Simulation summary

hexagonal SrAlSi (P6̄m2) was studied in DFT-r2SCAN, where its mean atomic volume equals 25 Å³/atom.

Within DFT-r2SCAN, CaTiTa3V2Co2Ru4Sb7 (R3m) is found to have a mean atomic volume of 20 Å³/atom.

Within DFT-r2SCAN, rhombohedral rubidium niobate (R3m) is found to have a mean atomic volume of 14 Å³/atom. Experimentally, RbNbO3 (P-1) has a volume of 17.24 Å³/atom (diffraction).

Within DFT-r2SCAN, trigonal SrBe₁₅O₁₆ (P3) is found to have a mean atomic volume of 8 Å³/atom.